Simulation summary

Q: What does rev-vdW-DF2 give for MoS5Se3W2Zr in Pm, no. 6?
A: The volume is 19.9 Å³ per atom.

Q: What does r2SCAN meta-GGA give for Ge3Ni2PtSi3 in Amm2, no. 38 (under 4 GPa)?
A: The volume is 14.4 Å³ per atom.

Q: What does r2SCAN meta-GGA give for Cu5InZn4 in P4/mmm, no. 123 (under uniaxial strain of -0.8% in the [110] direction)?
A: The volume is 13.2 Å³ per atom.

Q: What does DFT (PBEsol) give for HfNiRuTi in P4mm, no. 99?
A: The volume is 14.8 Å³ per atom.

Q: What does HSE06 hybrid DFT give for C24H56BiI9N4 in P-1, no. 2 (under uniaxial strain of +1.5% in the [010] direction) (remark: doubtful: the cell may not be fully relaxed)?
A: The volume is 14.0 Å³ per atom.
In the lab, unstrained C24H56BiI9N4 (P-1) shows a volume of 12.49 Å³/atom (290 K, diffraction).

Task: estimate the HSE06+D3 result for C4F6 in R-3m, no. 166.
Answer: volume 13.9 Å³ per atom

Task: estimate the r2SCAN meta-GGA result for CoNi3Si8 in Cmmm, no. 65.
Answer: volume 12.7 Å³ per atom

Q: What does PET-OMat-S (machine-learned potential) give for Ba3In2O6 in I4/mmm, no. 139 (-0.8% (001) biaxial strain)?
A: The volume is 17.9 Å³ per atom.
As measured, unstrained Ba3In2O6 (I4/mmm) has a volume of 17.29 Å³/atom (diffraction).

Q: What does HSE06 hybrid DFT give for Sr2Au3Ag4 in Fmmm (+1.5% uniaxial strain along [001])?
A: The volume is 22.3 Å³ per atom.

Q: What does SevenNet-l3i5 (machine-learned potential) give for Au2CdGa in P63/mmc, no. 194?
A: The volume is 19.6 Å³ per atom.

Q: What does DFT (PBEsol) give for Cd8Pb in I4/mmm, no. 139?
A: The volume is 22.2 Å³ per atom.

Q: What does DFT (PBEsol) give for N2Ni3 in R-3c, no. 167?
A: The volume is 9.1 Å³ per atom.